Calculated properties

When SiC (P63mc) is measured, the band gap is 3.2 eV (2H). DD-RSH-CAM gives 2H-SiC (P6₃mc) a computed widest gap near the Fermi level of 3.419 eV and a computed gap between filled and empty levels of 3.419 eV.
DFT-HSE06 predicts that sulvanite-type Cu₃VTe₄ has a computed widest gap near the Fermi level of 1.252 eV and a computed gap between filled and empty levels of 1.252 eV.
In experiments on BaSe3 (P-421m), the band gap is 1.6 eV (powder, optical absorption edge). DFT-HSE06 gives BaSe₃ (Pc) a computed widest gap near the Fermi level of 1.474 eV and a computed gap between filled and empty levels of 1.474 eV.
DFT-HSE06 gives a neutral oxygen monovacancy (V_O) in SrB₂PbO₆ (R3̄) (40 atoms per supercell) (remark: doubtful) a computed widest gap near the Fermi level of 2.469 eV.
DFT (LDA) predicts that a neutral mercury self-interstitial (Hgᵢ) in CsHg₂InTe₄ (I222) (32 atoms per supercell) has a computed widest gap near the Fermi level of 1.382 eV and a computed gap between filled and empty levels of 1.382 eV.
DFT-HSE06 gives a neutral antimony monovacancy (V_Sb) (site 2 of 2) in ordered Cs₀.₅K₀.₅MgSb (P4mm) (24 atoms per supercell) a computed widest gap near the Fermi level of 0.778 eV and a computed gap between filled and empty levels of 0.000 eV.
GW (G0W0@r²SCAN) gives a tellurium dopant on a sulfur site (Te_S) (next to 1 Cd and 3 Mg) in Mg₃Cd₄S₄Se₃ (P1) (1-in-8 replacement) a computed widest gap near the Fermi level of 2.519 eV and a computed gap between filled and empty levels of 2.519 eV.
DFT-PBEsol gives a neutral manganese-on-phosphorus antisite (Mn_P) in MnVP₂O₈F₂ (P1̄) (28 atoms per supercell) a computed widest gap near the Fermi level of 0.298 eV and a computed gap between filled and empty levels of 0.298 eV.
DD-r²SCANH predicts that ordered Mg₀.₁₂₅Cd₀.₂₅Zn₀.₆₂₅O (Pm) has a computed widest gap near the Fermi level of 2.452 eV and a computed gap between filled and empty levels of 2.452 eV.
BEEF-vdW predicts that Sb substituting for As (site 5 of 6) in Ga5BAs6 (P1) (1 in 24) has a computed widest gap near the Fermi level of 0.389 eV and a computed gap between filled and empty levels of 0.389 eV.
DFT-HSE06 predicts that a cadmium dopant on a gold site (Cd_Au) in Au₃NbTe₄ (P4̄3m) (1-in-12 replacement) has a computed widest gap near the Fermi level of 0.563 eV, a computed gap between filled and empty levels of 0.353 eV, a net spin moment of the cell of 1 μB and a largest spin moment on one atom of 0.449 μB.
r²SCAN+D4 gives a neutral gallium monovacancy (V_Ga) (next to 1 Ga, 2 S and 1 Se) in ordered In₀.₅Ga₀.₅S₀.₂₅Se₀.₇₅ (Pm) (32 atoms per supercell) (remark: doubtful: the moment doesn't fit the electron count, so bands are partly filled on this k-mesh) a computed widest gap near the Fermi level of 0.772 eV and a computed gap between filled and empty levels of 0.000 eV.
DFT-HSE06 predicts that a neutral Pb vacancy (site 3 of 3) in Pb6CdTe7 (I4/mmm) (28-atom cell) (remark: doubtful) has a computed widest gap near the Fermi level of 0.826 eV, a net spin moment of the cell of 0.251 μB and a largest spin moment on one atom of 0.103 μB.
GW (G0W0@r²SCAN) predicts that ordered Ge₀.₁₈₇₅Si₀.₈₁₂₅ (Pmm2) has a computed widest gap near the Fermi level of 1.001 eV and a computed gap between filled and empty levels of 1.001 eV.
SOGGA11-X predicts that the neutral lithium interstitial (Liᵢ) in Cr₂MnZnF₈ (C2/m) (24 atoms per supercell) (remark: not the ground state) has a computed widest gap near the Fermi level of 4.930 eV, a computed gap between filled and empty levels of 4.930 eV, a net spin moment of the cell of 25 μB and a largest spin moment on one atom of 4.660 μB.
HSE06+D3(BJ) gives a neutral sulfur-on-indium antisite (S_In) (site 8 of 8) in ordered InTe₀.₃₇₅Se₀.₃₇₅S₀.₂₅ (Pm) (32 atoms per supercell) (remark: doubtful) a computed widest gap near the Fermi level of 0.484 eV.
DFT-HSE06 predicts that Pb₆S₅Se (P3̄m1) has a computed widest gap near the Fermi level of 0.873 eV and a computed gap between filled and empty levels of 0.873 eV.
B3LYP predicts that a strontium dopant on a cesium site (Sr_Cs) (19-fold site) in hexagonal elpasolite Cs₂NaGaF₆ (1-in-8 replacement) has a computed widest gap near the Fermi level of 4.348 eV, a computed gap between filled and empty levels of 2.161 eV and a net spin moment of the cell of 1 μB.
optB88-vdW gives NaHF₂ (R3̄m) a computed widest gap near the Fermi level of 7.048 eV and a computed gap between filled and empty levels of 7.048 eV.
PBEsol+U predicts that a neutral oxygen monovacancy (V_O) in double perovskite Ba₂UZnO₆ (40 atoms per supercell) (remark: doubtful) has a computed widest gap near the Fermi level of 1.740 eV.
In the lab, GeTe2 (phase not stated) shows an optical gap of 0.82 eV (film, annealed at 100 °C, partly crystallised, Tauc plot). DFT-HSE06 predicts that In substituting for Ge in GeTe2 (I-42d) (25% In) has a computed widest gap near the Fermi level of 0.739 eV and a computed gap between filled and empty levels of 0.000 eV.
DD-r²SCANH gives a calcium dopant on a scandium site (Ca_Sc) in Sc₃IrO₆ (R3̄) (1-in-12 replacement) a computed widest gap near the Fermi level of 2.526 eV, a computed gap between filled and empty levels of 1.437 eV, a net spin moment of the cell of 1 μB and a largest spin moment on one atom of 0.587 μB.
DFT-HSE06 predicts that BaFe₂B₂O₇ (R32) (remark: not the ground state) has a computed widest gap near the Fermi level of 3.914 eV, a computed gap between filled and empty levels of 3.914 eV and a largest spin moment on one atom of 3.969 μB.
TM predicts that Hf₂TiSiC₄ (P3m1) has a computed widest gap near the Fermi level of 0.807 eV and a computed gap between filled and empty levels of 0.807 eV.